Simulation summary

compound  space group  method  computed bandgap [eV]  experimental value
Mo4Al  No. 87  HSE  0.00  -
NaCl-type lutetium bismuthide  -  HISS  0.00  band gap 0 eV (metallic, no gap)
W2Ir3Co3  No. 6  MVS  0.00  -
Sn  Pm-3m  r²SCAN  0.00  Sn (α (gray tin)): band gap 0.0 eV